Q: What does MACE-MPA-0 (machine-learned potential) give for A-type Sc2O3?
A: The average volume per atom is 11 Å³ per atom.
Experimentally, Sc2O3 (Ia-3) has a volume of 11.92 Å³/atom (diffraction).

Task: estimate the AM05 result for SrMgO2 (space group R-3m) (at 4 GPa).
Answer: average volume per atom 13 Å³ per atom

Task: estimate the WC result for ordered Hf0.5Zr0.5O2 (space group P-4m2).
Answer: average volume per atom 11 Å³ per atom

Q: What does SevenNet-0 (machine-learned potential) give for LaNdCrO4 (space group I4mm)?
A: The average volume per atom is 15 Å³ per atom.

Q: What does GGA-PBEsol give for PdNiTe2Se2 (space group P2/m)?
A: The average volume per atom is 20 Å³ per atom.

Q: What does GGA-PBEsol give for RbO4Cl (space group Cmcm)?
A: The average volume per atom is 20 Å³ per atom.
Experimentally, RbO4Cl (Pnma) has a volume of 16.82 Å³/atom (diffraction).

Task: estimate the GGA-PBEsol result for beta-SbO2 (space group C2/c) (uniaxial strain ∥ [001]: +1.6%).
Answer: average volume per atom 13 Å³ per atom
Experiment gives unstrained SbO2 (C2/c) a volume of 12.66 Å³/atom (diffraction).

Task: estimate the SevenNet-l3i5 (machine-learned potential) result for MgVPCl (space group P4/mmm) ((001) biaxial strain, ε = -1.5%) (remark: doubtful: it relaxed to a cell whose proportions differ from the given one's by over 8%).
Answer: average volume per atom 18 Å³ per atom

Task: estimate the AM05 result for TiCoGe2 (space group Pmn21).
Answer: average volume per atom 14 Å³ per atom

Q: What does rev-vdW-DF2 give for ordered W0.5Mo0.5Se0.5Te1.5 (space group P3m1)?
A: The average volume per atom is 24 Å³ per atom.

Task: estimate the GGA-PBE result for Dy2Fe14Ga3C2 (space group C2/m).
Answer: average volume per atom 13 Å³ per atom

Q: What does r2SCAN meta-GGA give for Mg2ScPO2 (space group I4/mmm)?
A: The average volume per atom is 14 Å³ per atom.

Q: What does PET-MAD-S 1.6 (machine-learned potential) give for Sn2GeGa5 (space group P3m1)?
A: The average volume per atom is 24 Å³ per atom.

Task: estimate the PET-OMat-S (machine-learned potential) result for LuTaO4 (space group P-4m2).
Answer: average volume per atom 11 Å³ per atom
When LuTaO4 (P2/c) is measured, the volume is 11.92 Å³/atom (diffraction).

Task: estimate the PBE+D3(BJ) result for VMn3O8 (space group R-3m) (+1.5% uniaxial strain along [11-20]).
Answer: average volume per atom 11 Å³ per atom

Task: estimate the PBE+D3(BJ) result for A7 Sb (initial structure: R-3m).
Answer: average volume per atom 30 Å³ per atom
Measurements on it find a volume of 30.14 Å³/atom (diffraction).

Q: What does r2SCAN meta-GGA give for LaPd2Sb2 (space group P4/nmm)?
A: The average volume per atom is 23 Å³ per atom.

Q: What does r2SCAN meta-GGA give for MgTaNbO6 (space group P-42_1m) (uniaxial strain ∥ [001]: -0.8%)?
A: The average volume per atom is 11 Å³ per atom.

Q: What does DFT-LDA give for SnSi5 (space group P3m1)?
A: The average volume per atom is 22 Å³ per atom.

Q: What does PBE+D3(BJ) give for VPt2Se6 (space group C2/m) ((001) biaxial strain, ε = -4.5%)?
A: The average volume per atom is 19 Å³ per atom.

Q: What does GGA-PBEsol give for Hf4AlN3 (space group P63/mmc)?
A: The average volume per atom is 13 Å³ per atom.

Q: What does PBEsol+D3 give for wurtzite AlSb (space group P6_3mc)?
A: The average volume per atom is 29 Å³ per atom.
Measurements on AlSb (F-43m) find a volume of 28.86 Å³/atom (diffraction).

Q: What does PET-OMat-S (machine-learned potential) give for Li4Nb3Mn3Te2O16 (space group Cm) (remark: not the ground state)?
A: The average volume per atom is 13 Å³ per atom.

Q: What does PET-OMat-S (machine-learned potential) give for Cu2Hg2N (space group P4/mmm)?
A: The average volume per atom is 18 Å³ per atom.